Simulation summary

GaScLa2O6 (P2_1/c) was studied in DFT (r2SCAN), where its volume equals 12.6 Å³ per atom.

Y replacing Ta (YTa) in weberite-type TaLa3O7 was studied in the study of a defect (r2SCAN, against HSE06's band edges), where its defect's formation energy in mid-gap, under the growth that favours it equals -0.75 eV.

HfCa6O8 (Fm-3m) was studied in DFT (r2SCAN), where its depth of the self-trapped hole's level equals 1.53 eV and its hole self-trapping energy equals 0.511 eV.

Within DFT (r2SCAN), SiTe (silicon monotelluride) (Cmc2_1) is found to have a bulk modulus of 21 GPa.

Sb replacing O (SbO) in anticotunnite lithium oxide was studied in the study of a defect (r2SCAN, along one configuration coordinate), where its width of the defect's emission band at half its height, at 300 K equals 0.70 eV and its defect's Huang-Rhys factor equals 14.3.

Within DFT (r2SCAN), CuVTi (P4/nmm) is found to have a bulk modulus of 127 GPa.

Within DFT (r2SCAN), Ir2ThSi2 (I4/mmm) is found to have an energy of formation of -1.13 eV per atom.

Ag2WO4 (silver tungstate) (P-1) was studied in DD-r2SCANH with spin-orbit coupling, where its theoretical band gap equals 3.54 eV. Experimentally, Ag2WO4 (Fd-3m) has a band gap of 3.21 eV (powder, diffuse reflectance).

NbTe3 (Cmcm) was studied in vdW-DF-cx, where its net moment equals 0.00 μB per atom.

Within DFT (r2SCAN), GaIr3Np2 (P6_3/mmc) is found to have a net moment of 0.00 μB per atom.

Within DFT (PBEsol), Ni2LaSi2 (I4/mmm) is found to have an energy of formation of -0.82 eV per atom.

Al11Ba (112) (I4_1/amd) was studied in DFT (r2SCAN), where its surface energy equals 0.83 J/m².

Fe3MnNb2 (20-21) (P6_3/mmc) was studied in DFT (r2SCAN), where its surface energy equals 2.58 J/m².

Nb3Sc2Si3 (Cmcm) was studied in DFT (r2SCAN), where its energy of formation equals -0.74 eV per atom.

Ir4Co (R-3m) was studied in DFT (r2SCAN), where its net moment equals 0.43 μB per atom.

Cu16ZnGeB14Se32 (I-4) (no spin) was studied in r2SCANh, where its density equals 5.70 g/cm³.

Zr2BCl2 (R-3m) was studied in vdW-DF3-opt2, where its barrier to sliding equals 1.22 meV/Å² and its barrier to sliding, at the harder gap if there are two equals 1.22 meV/Å².

Cd2TeSe (I-42d) was studied in an optimally tuned hybrid (PBE-based, with a spin-orbit correction), where its theoretical excess of the least direct gap over the band gap, by the optimally tuned hybrid equals 0.00 eV.

MgSeO3 (magnesium selenite) (Pnma) was studied in hybrid DFT (HSE06), where its energy of formation equals -1.62 eV per atom. Experimentally, MgSeO3 (phase not stated) has a formation enthalpy of -900.34 kJ/mol (298.15 K, solution calorimetry).

SnPtLa3 (Pnma) was studied in DFT (r2SCAN), where its net moment equals 0.00 μB per atom.

Within r2SCANh, VHfO4 (P2/c) is found to have a theoretical band gap of 1.98 eV.

Sn2MnLu (001) (Pbam) was studied in DFT (r2SCAN), where its adsorption energy of whole H2O in r2SCAN equals -1.19 eV.

tetragonal cadmium diphosphide was studied in DFT (PBEsol), where its shear modulus equals 29 GPa and its Young's modulus equals 76 GPa.

Within DFT (PBEsol), PtZrSi (210) (Pnma) is found to have a surface energy of 2.03 J/m².

Within r2SCAN+rVV10, Na2NbI6 (R-3) is found to have a volume of 36.5 Å³ per atom.

Within HSE06 fit to orders, V2MgO5 (Cmcm) (transition: Néel) is found to have a Curie-Weiss temperature by the fit to orders in HSE06 of -25 K.

Within hybrid DFT (HSE06), BaSb2O7B2 (P6_3/m) is found to have a theoretical band gap of 3.87 eV.

Fe4Li8O11 (P1) was studied in DFT (r2SCAN), where its energy of formation equals -1.89 eV per atom.

In3AgSb2Te2 (021) (Cmm2) was studied in r2SCAN+rVV10 (remark: may be polar), where its surface energy equals 0.49 J/m².

Within DFT (r2SCAN), In2Ag2GeSe6 (Cc) is found to have an energy of formation of -0.47 eV per atom.

Within DFT (r2SCAN), tetragonal dimanganese boride (I4/mcm) is found to have an energy of formation of -0.27 eV per atom. Experiment gives it a formation enthalpy of -0.316 eV/atom (tetragonal, 298 K).

Within DFT (r2SCAN), Mn3Fe (Pmmm) is found to have a bulk modulus of 83 GPa.